| crystal | space group | case | functional | remark | result | measured |
|---|---|---|---|---|---|---|
| A15 V$_3$Al | - | - | BEEF-vdW | doubtful: the cell's symmetry or starting geometry may have kept it from a lower structure | density of states within about 0.2 eV of the Fermi level 1.995 states/eV per atom | - |
| Ti$_2$CoNi$_2$Si$_4$ (titanium cobalt nickel silicide) | P$\bar{3}$m1, No. 164 | - | r²SCAN+rVV10 | - | density of states within about 0.2 eV of the Fermi level 0.642 states/eV per atom | - |
| Fe4STe3 | P4mm | - | TM | - | density of states within about 0.2 eV of the Fermi level 0.673 states/eV per atom; spin polarisation near the Fermi level 42.22 %; largest spin moment on one atom 2.111 μB | - |
| Ti5ZnGa2 | I4/mmm | - | BEEF-vdW | - | density of states within about 0.2 eV of the Fermi level 0.966 states/eV per atom | - |
| WP4 | C2/c | - | rev-vdW-DF2 | - | density of states within about 0.2 eV of the Fermi level 0.108 states/eV per atom | - |
| intermetallic EuCa$_6$ | R$\bar{3}$, No. 148 | - | DFT (PBEsol) | - | density of states within about 0.2 eV of the Fermi level 1.387 states/eV per atom; spin polarisation near the Fermi level 9.68 %; largest spin moment on one atom 7.122 μB | - |
| V$_3$NiN (vanadium nickel nitride) | Pm$\bar{3}$m, No. 221 | - | WC | - | density of states within about 0.2 eV of the Fermi level 0.955 states/eV per atom | - |
| InSb | P63/mmc | on the lattice of InAs | SCAN | - | density of states within about 0.2 eV of the Fermi level 0.343 states/eV per atom; mean Fermi velocity 10.17 10⁵ m/s | - |
| CaRuPb$_2$O$_6$ (calcium ruthenium lead oxide) | R$\bar{3}$, No. 148 | - | r2SCAN meta-GGA | - | density of states within about 0.2 eV of the Fermi level 0.204 states/eV per atom; spin polarisation near the Fermi level 97.62 %; largest spin moment on one atom 1.340 μB | - |
| intermetallic Pd$_5$ZnBi | P4/mmm, No. 123 | +3% biaxial strain in the (001) plane | r2SCAN meta-GGA | doubtful | density of states within about 0.2 eV of the Fermi level 0.541 states/eV per atom; energy relative to the unstrained cell 8.056 meV/atom | - |
| Sr2FeIr4Ge3 | P-4m2 | - | r2SCAN meta-GGA | - | density of states within about 0.2 eV of the Fermi level 0.488 states/eV per atom; spin polarisation near the Fermi level -28.83 %; largest spin moment on one atom 3.242 μB | - |
| intermetallic RhAl$_3$ | P6$_3$/mmc, No. 194 | - | DFT (PBEsol) | - | density of states within about 0.2 eV of the Fermi level 0.213 states/eV per atom | - |
| intermetallic Pt$_4$Cd$_3$Al | I4/mmm, No. 139 | - | optPBE-vdW | - | density of states within about 0.2 eV of the Fermi level 0.234 states/eV per atom; shear modulus (Hill average) 48.56 GPa; Young's modulus (Hill average) 131.1 GPa; elastic constant C11 188.5 GPa; elastic constant C12 126.6 GPa; elastic constant C13 119.5 GPa | - |
| ScAlGe (scandium aluminum germanide) | Cmcm, No. 63 | - | r²SCAN+rVV10 | - | density of states within about 0.2 eV of the Fermi level 0.281 states/eV per atom | - |
| L21 MnCo$_2$Ge | - | - | r2SCAN meta-GGA | - | density of states within about 0.2 eV of the Fermi level 0.322 states/eV per atom; mean Fermi velocity 5.362 10⁵ m/s; spin polarisation near the Fermi level 77.46 %; largest spin moment on one atom 3.254 μB | ordered moment = 3.25 μB (for Mn, XMCD) |
| CrB-type YGe | Cmcm | - | optB88-vdW | - | density of states within about 0.2 eV of the Fermi level 0.531 states/eV per atom; mean Fermi velocity 4.434 10⁵ m/s | - |